DFT results

crystal  space group  system  method  remark  result  expt.
Ti2CoNi3Si6  Amm2  -  r2SCAN meta-GGA  -  density of states N(E) averaged over approximately E_F ± 0.4 eV 0.287 states/eV per atom  -
MgMn6Sn6  P6/mmm  spins ferromagnetic  DFT-LDA  -  density of states N(E) averaged over approximately E_F ± 0.4 eV 0.712 states/eV per atom; spin polarisation near the Fermi level -24.92 %; maximum spin magnetic moment on a single atom 2.272 μB  MgMn6Sn6 (P6/mmm): ordered moment = 2.29 μB (single crystal, for Mn, 5 K, single-crystal neutron diffraction)
rock-salt VO  Fm-3m  +1.5% biaxial strain in the (110) plane  DFT-LDA  -  density of states N(E) averaged over approximately E_F ± 0.4 eV 0.825 states/eV per atom; maximum spin magnetic moment on a single atom 1.402 μB  -
Hf3Mo3CN5  P2/m  in the Hf3Zr3CN5 lattice  DFT (PBEsol)  -  density of states N(E) averaged over approximately E_F ± 0.4 eV 0.432 states/eV per atom  -
Si6C5Ge  Cm  -  DFT-LDA  -  density of states N(E) averaged over approximately E_F ± 0.4 eV 0.079 states/eV per atom  -
ZrTa5C6  P-3m1  -  revTPSS  -  density of states N(E) averaged over approximately E_F ± 0.4 eV 0.297 states/eV per atom  -
GeMoO5  Pmn21  +1.5% uniaxial strain along [010]  DFT-LDA  -  density of states N(E) averaged over approximately E_F ± 0.4 eV 0.177 states/eV per atom  -
Ti2NbN3  Cmmm  -  DFT (PBEsol)  -  density of states N(E) averaged over approximately E_F ± 0.4 eV 0.410 states/eV per atom; total energy with respect to the I4/mmm-ordered phase -4.369 meV atom⁻¹  -
Nb2CN  C2/m  uniaxial strain ∥ [100]: +4.5%, transverse dimensions constant  DFT (PBE)  -  density of states N(E) averaged over approximately E_F ± 0.4 eV 0.368 states/eV per atom; strain-induced change in total energy 31.81 meV atom⁻¹; σ_uniaxial (tensile > 0) 18.55 GPa  -
HfW2N3  P2/m  at 10 GPa  WC  -  density of states N(E) averaged over approximately E_F ± 0.4 eV 0.521 states/eV per atom  -
Nb3WO8  Cmmm  +0.75% (100) biaxial strain  r2SCAN meta-GGA  -  density of states N(E) averaged over approximately E_F ± 0.4 eV 0.412 states/eV per atom; strain-induced change in total energy 2.219 meV atom⁻¹; mean biaxial stress (tension positive) 4.398 GPa  -
ZrTiN2  P2/m  +2.4% axial strain in the [001] direction  DFT (PBEsol)  -  density of states N(E) averaged over approximately E_F ± 0.4 eV 0.378 states/eV per atom; strain-induced change in total energy 6.942 meV atom⁻¹; σ_uniaxial (tensile > 0) 8.914 GPa  -
HfTa5N6  P-6m2  -  DFT (PBEsol)  -  density of states N(E) averaged over approximately E_F ± 0.4 eV 0.201 states/eV per atom  -
V13Co3  P4/mmm  -  DFT (PBEsol)  -  density of states N(E) averaged over approximately E_F ± 0.4 eV 1.081 states/eV per atom  -
ZrWMo2S8  Pmm2  +1% axial strain in the [100] direction  optB88-vdW  doubtful: the average over energy may be far from the value at the Fermi level itself, and can even change the other way  density of states N(E) averaged over approximately E_F ± 0.4 eV 0.309 states/eV per atom  -
Au2O3I  R-3m  -  SCAN  doubtful  density of states N(E) averaged over approximately E_F ± 0.4 eV 0.731 states/eV per atom  -
Y3Sc2InP6  P3m1  -  r2SCAN meta-GGA  -  density of states N(E) averaged over approximately E_F ± 0.4 eV 0.116 states/eV per atom; Voigt–Reuss–Hill shear modulus 53.97 GPa; VRH-averaged elastic modulus E 135.6 GPa; elastic stiffness constant C11 169.6 GPa; elastic stiffness constant C12 51.73 GPa; elastic stiffness constant C13 57.74 GPa  -
NbO2  C2/m  -4.5% uniaxial strain along [001], other dimensions held  r2SCAN meta-GGA  doubtful: the average over energy may be far from the value at the Fermi level itself, and can even change the other way  density of states N(E) averaged over approximately E_F ± 0.4 eV 0.294 states/eV per atom  -
Ba3TaTi2O9  P4/mmm  -  r2SCAN meta-GGA  doubtful  density of states N(E) averaged over approximately E_F ± 0.4 eV 0.199 states/eV per atom  -
NiO  P4/nmm  -  DFT-LDA  -  density of states N(E) averaged over approximately E_F ± 0.4 eV 0.791 states/eV per atom  -
Sn3Pb3C4Ge2  P3m1  at 3 GPa  r2SCAN meta-GGA  -  density of states N(E) averaged over approximately E_F ± 0.4 eV 0.176 states/eV per atom  -
Ta3Nb2VN6  P3  +2.4% biaxial strain in the (0001) plane  DFT-LDA  -  density of states N(E) averaged over approximately E_F ± 0.4 eV 0.166 states/eV per atom  -
Pt4PdNi3Si8  Pm  -  DFT-LDA  -  density of states N(E) averaged over approximately E_F ± 0.4 eV 0.254 states/eV per atom  -
SbP5As6  Cm  -  DFT (PBEsol)  -  density of states N(E) averaged over approximately E_F ± 0.4 eV 0.160 states/eV per atom  -
Al7CCl12  R-3  at 8 GPa  DFT (PBE)  -  density of states N(E) averaged over approximately E_F ± 0.4 eV 0.221 states/eV per atom  -
FePd2Pt  Fmmm  opposite spins on successive (001) layers  DFT (PBE)  -  density of states N(E) averaged over approximately E_F ± 0.4 eV 0.992 states/eV per atom; maximum spin magnetic moment on a single atom 3.193 μB; total energy with respect to the ferromagnetically initialised solution 18.35 meV per Fe atom  -
MoMnCdAl9  P-6m2  -  DFT (PBE)  -  density of states N(E) averaged over approximately E_F ± 0.4 eV 0.488 states/eV per atom; spin polarisation near the Fermi level -12.75 %; maximum spin magnetic moment on a single atom 1.252 μB  -
In8O8STe3  P4/mmm  -  DFT (PBE)  -  density of states N(E) averaged over approximately E_F ± 0.4 eV 0.186 states/eV per atom  -
B2NSb  P3m1  -  rev-vdW-DF2  -  density of states N(E) averaged over approximately E_F ± 0.4 eV 0.234 states/eV per atom  -
ZrTa8AlC6  P-6m2  -1.6% (0001) biaxial strain  DFT (PBEsol)  -  density of states N(E) averaged over approximately E_F ± 0.4 eV 0.375 states/eV per atom; strain-induced change in total energy 11.47 meV atom⁻¹; mean biaxial stress (tension positive) -8.957 GPa  -
Ge7SiC8  P3m1  biaxially strained by +1.6% in the (0001) plane, cell otherwise fixed  GFN1-xTB (tight binding)  -  density of states N(E) averaged over approximately E_F ± 0.4 eV 0.210 states/eV per atom; strain-induced change in total energy 4.988 meV atom⁻¹; mean biaxial stress (tension positive) 3.475 GPa  -
HfZrNb2Se8  Pmm2  at 7.5 GPa  DFT (PBEsol)  -  density of states N(E) averaged over approximately E_F ± 0.4 eV 0.419 states/eV per atom  -